When Ti2TaSb (space group P4/mmm, tetragonal) is calculated with DFT (LDA), the formation enthalpy is -0.4 eV atom⁻¹.

We ran DFT (PBEsol) on Cu6AuAl (space group P-6m2, hexagonal) and found that its cell volume per atom is 12 Å^3/atom.

When MgAuO2 (space group C2/m) is calculated with MACE-MPA-0 (machine-learned potential), the cell volume per atom is 12 Å^3/atom.

When Zn3HgSe2STe (space group Pm, monoclinic) is calculated with DFT (PBEsol), the formation enthalpy is -0.5 eV atom⁻¹.

When CsLi2TeI (space group I4mm, tetragonal) is calculated with PET-OMAD-S (machine-learned potential), the lowest zone-center optical phonon frequency (negative if imaginary) is 46.53 cm-1.

We ran DFT (r2SCAN) on Zr4AlAsN2 (space group P-6m2, hexagonal) and found that its 300 K lattice-scattering resistivity in the basal plane is 44.21 μΩ-cm, its phonon resistivity ρph parallel to c at room temperature is 68.53 μΩ-cm, its electron-phonon interaction constant lambda is 0.453 and its average distance an electron travels between collisions at room temperature is 5.382 nm.

When WSTe (space group R3m) (+1% biaxial strain in the (0001) plane) is calculated with r2SCAN+D3(BJ), the lattice parameter a is 3.379 Å, the cell length c is 39.86 Å, the density is 8.686 g/cm^3, the ⟨dNN⟩ is 2.528 Å, the minimum first-shell distance around Te is 2.708 Å and the distance from Te to its farthest first-shell neighbor is 2.710 Å.

We ran PET-MAD-S 1.6 (machine-learned potential) on CsRbCaCl2Br2 (space group I4mm, tetragonal) and found that its G_Hill is 8.68 GPa, its Hill-averaged Young's modulus is 22.36 GPa, its frequency of the highest optical mode at Γ in the computed cell is 286.0 cm-1, its Poisson's ratio (Hill) is 0.288, its polycrystalline longitudinal sound velocity is 3.033 km/s and its polycrystalline transverse sound velocity is 1.655 km/s.

When MgMn3SeTe3 (space group C2, monoclinic) is calculated with LC-ωPBE, the calculated bandgap is 7.0 eV.

When zinc metagermanate (space group Amm2, orthorhombic) (+2.4% uniaxial deformation along [010], cell otherwise fixed) is calculated with DFT (r2SCAN), the lowest zone-center optical phonon frequency (negative if imaginary) is 92.56 cm-1, the average electronic part of the relative permittivity is 3.125 and the zero-frequency electronic refractive index (directional average) is 1.768.

When MgCd2ZnSO3 (space group Pm, monoclinic) (uniaxially strained by -0.8% along [010]) is calculated with HSE12s, the calculated lowest direct bandgap is 1.819 eV, the ΔE vs. the undeformed cell is 0.293 meV atom⁻¹ and the uniaxial stress (+ tensile, − compressive) is -0.751 GPa.

We ran DFT (PBEsol) on AgAlSnS4 (space group I-4, tetragonal) ((001) biaxial strain, ε = +1.6%) and found that its calculated bandgap is 1.5 eV.

When BaSiO3 (space group Pm-3m) (on the lattice of SrSiO3) is calculated with hybrid DFT (HSE06), the calculated lowest direct bandgap is 4.669 eV.

We ran PET-MAD-S 1.6+D3(BJ) (machine-learned potential) on AsSCl (space group P63mc) and found that its lowest zone-center optical phonon frequency (negative if imaginary) is 28.12 cm-1.

We ran optB88-vdW on TiIn (space group P4/mmm, tetragonal) (lattice fixed to that of TiAl) and found that its calculated bandgap is 0.0 eV.

When zinc selenide (space group Cm, monoclinic) is calculated with WC, the cell volume per atom is 23 Å^3/atom. Measurements on ZnSe (F-43m) find a volume of 22.76 Å³/atom (diffraction).